crystal  space group  functional  result  experiment
tantalum borate (TaBO4)  I41/a, No. 88  PBE0  average volume per atom 8.1 Å^3/atom  TaBO4 (I41/amd): volume = 8.82 Å³/atom (diffraction)
NbBe2Si2N5  P3m1, No. 156  r²SCAN  mass density 4.20 g/cm³; E_coh 5.91 eV/atom  -
EuB2O3F2  P31m, No. 157  r²SCAN  computed smallest valence-to-conduction band separation at the same k-point 2.61 eV  -
NbS2ICl  Cm, No. 8  HSE  computed E_gap 2.24 eV  -
MnGeTe3  R-3  r2SCAN+rVV10  average volume per atom 28.4 Å^3/atom  -
PtSn2O6  Pnnm  r²SCAN  computed smallest valence-to-conduction band separation at the same k-point 2.40 eV  -
CuLi2S2  P-4m2, No. 115  r²SCAN  mass density 2.95 g/cm³; ΔE vs. competing phases 89 meV per atom; E_coh 3.52 eV/atom; N(E_F) 0.42 per eV per atom  -
Fe3Li3Te2O12  P2, No. 3  r²SCAN  maximum on-site magnetic moment 3.92 μ_B; magnetization 0.00 T; energy of the lowest non-ferromagnetic order relative to the ferromagnetic state -122 meV per magnetic atom  -